DFT results

With LDA, we obtain for trigonal CoRhNi2Cu2 in #156 (1 + 1 superlattice) an electronic density of states near the Fermi level (within about 0.4 eV) of 1.188 states/eV per atom, a spin polarization near the Fermi level of -38.55 % and a largest local spin magnetic moment μ_spin of 1.582 Bohr magnetons.
With PBE, we obtain for Mn2Ni2SeSTe2 in P3m1 (1 + 1 superlattice) (remark: doubtful) an electronic density of states near the Fermi level (within about 0.4 eV) of 0.541 states/eV per atom, a spin polarization near the Fermi level of 23.53 % and a largest local spin magnetic moment μ_spin of 3.744 Bohr magnetons.
With PBE, we obtain for stannite Cu2MnSnS4 an electronic density of states near the Fermi level (within about 0.4 eV) of 0.161 states/eV per atom, a spin polarization near the Fermi level of 12.06 % and a largest local spin magnetic moment μ_spin of 4.114 Bohr magnetons. Measurements on it find an ordered moment of 4.28 μB (single crystal, for Mn, 2 K, single-crystal neutron diffraction).
With LDA (VWN), we obtain for NiPtFe2 in P4/mmm (3 + 3 superlattice) an electronic density of states near the Fermi level (within about 0.4 eV) of 0.926 states/eV per atom, a spin polarization near the Fermi level of -45.92 % and a largest local spin magnetic moment μ_spin of 2.780 Bohr magnetons.
Calculations on Hf2CN in C2/m with PBE yield an electronic density of states near the Fermi level (within about 0.4 eV) of 0.230 states/eV per atom.
Calculations on hexagonal LaYGe4 in #191 (2 + 2 superlattice) with PBE yield an electronic density of states near the Fermi level (within about 0.4 eV) of 0.528 states/eV per atom.
Calculations on orthorhombic PdPtGeSi in #31 (2 + 2 superlattice) with revPBE yield an electronic density of states near the Fermi level (within about 0.4 eV) of 0.261 states/eV per atom.
With AM05, we obtain for hexagonal Sc2In in #194 (remark: doubtful) an electronic density of states near the Fermi level (within about 0.4 eV) of 1.136 states/eV per atom.
With WC, we obtain for tetragonal TiNbRu2Al4 in #115 an electronic density of states near the Fermi level (within about 0.4 eV) of 0.412 states/eV per atom.
With vdW-DF-cx, we obtain for Nb3Au in Pm-3n an electronic density of states near the Fermi level (within about 0.4 eV) of 1.195 states/eV per atom.
Calculations on TaMoN2 in P-6m2 with r2SCAN yield an electronic density of states near the Fermi level (within about 0.4 eV) of 0.425 states/eV per atom.
With PBE, we obtain for MnP-type PdSi in Pnma (remark: doubtful: the average over energy may be far from the value at the Fermi level itself, and can even change the other way) an electronic density of states near the Fermi level (within about 0.4 eV) of 0.263 states/eV per atom.
With PBE, we obtain for trigonal NbWSe2S2 in #156 (4 + 4 superlattice) (remark: doubtful) an electronic density of states near the Fermi level (within about 0.4 eV) of 0.396 states/eV per atom.
With rSCAN, we obtain for Fe2CoPt3Rh2 in Pmm2 an electronic density of states near the Fermi level (within about 0.4 eV) of 0.707 states/eV per atom, a spin polarization near the Fermi level of -7.73 % and a largest local spin magnetic moment μ_spin of 3.371 Bohr magnetons.
With PBE, we obtain for tetragonal Ru2IrNi in #139 an electronic density of states near the Fermi level (within about 0.4 eV) of 1.360 states/eV per atom.
Calculations on hexagonal Y2Fe2CuNi6Pt in #187 (1 + 1 superlattice) with r2SCAN yield an electronic density of states near the Fermi level (within about 0.4 eV) of 0.714 states/eV per atom, a spin polarization near the Fermi level of -48.98 % and a largest local spin magnetic moment μ_spin of 3.019 Bohr magnetons.
Calculations on monoclinic PdNiGeSi in #6 with r2SCAN yield an electronic density of states near the Fermi level (within about 0.4 eV) of 0.259 states/eV per atom.
With r2SCAN+D3(BJ)-ATM, we obtain for hexagonal ErSc in #187 an electronic density of states near the Fermi level (within about 0.4 eV) of 2.184 states/eV per atom, a spin polarization near the Fermi level of -46.14 % and a largest local spin magnetic moment μ_spin of 2.946 Bohr magnetons.
With PBE, we obtain for monoclinic FeCoPdPtB4 in #6 (1 + 1 superlattice) an electronic density of states near the Fermi level (within about 0.4 eV) of 0.308 states/eV per atom.
Calculations on Au3CuSb4 in P2/m with LDA (VWN) yield an electronic density of states near the Fermi level (within about 0.4 eV) of 0.430 states/eV per atom.
Calculations on orthorhombic Mn2NiCuBiSb in #25 (1 + 1 superlattice) with SCAN yield an electronic density of states near the Fermi level (within about 0.4 eV) of 0.219 states/eV per atom, a spin polarization near the Fermi level of 47.09 % and a largest local spin magnetic moment μ_spin of 4.156 Bohr magnetons.
With LDA, we obtain for tetragonal LaCoNiGe2 in #129 (1 + 1 superlattice) an electronic density of states near the Fermi level (within about 0.4 eV) of 0.872 states/eV per atom, a spin polarization near the Fermi level of 2.85 % and a largest local spin magnetic moment μ_spin of 0.404 Bohr magnetons.
Calculations on tetragonal TiCo2Al in #123 with LDA yield an electronic density of states near the Fermi level (within about 0.4 eV) of 0.787 states/eV per atom and a largest local spin magnetic moment μ_spin of 0.000 Bohr magnetons. Experiment gives TiCo2Al (Fm-3m) an ordered moment of 0.35 μB (for Co).
Calculations on monoclinic Mn2S2TeSe in #10 (2 + 2 superlattice) with rev-vdW-DF2 yield an electronic density of states near the Fermi level (within about 0.4 eV) of 0.528 states/eV per atom, a spin polarization near the Fermi level of -25.08 % and a largest local spin magnetic moment μ_spin of 2.795 Bohr magnetons.
With PBE+D3(BJ), we obtain for PtPdSe4 in P2/m an electronic density of states near the Fermi level (within about 0.4 eV) of 0.343 states/eV per atom.
With PBEsol, we obtain for α2-Ti3Al an electronic density of states near the Fermi level (within about 0.4 eV) of 0.991 states/eV per atom.
Calculations on tetragonal Pt2CuAl in #123 with PBE yield an electronic density of states near the Fermi level (within about 0.4 eV) of 0.198 states/eV per atom.
Calculations on antiperovskite CdCNi3 with optB88-vdW (remark: doubtful) yield an electronic density of states near the Fermi level (within about 0.4 eV) of 0.656 states/eV per atom.
With WC, we obtain for monoclinic AlInGa2N2As2 in #6 (1 + 1 superlattice) an electronic density of states near the Fermi level (within about 0.4 eV) of 0.113 states/eV per atom.
With PBE, we obtain for TaCuS2 in P63mc an electronic density of states near the Fermi level (within about 0.4 eV) of 0.059 states/eV per atom.
Calculations on VCo3 in I4/mmm with PBEsol yield an electronic density of states near the Fermi level (within about 0.4 eV) of 1.198 states/eV per atom, a spin polarization near the Fermi level of -21.42 % and a largest local spin magnetic moment μ_spin of 0.931 Bohr magnetons.
With LDA, we obtain for rhombohedral Zr3CN in #148 an electronic density of states near the Fermi level (within about 0.4 eV) of 0.602 states/eV per atom.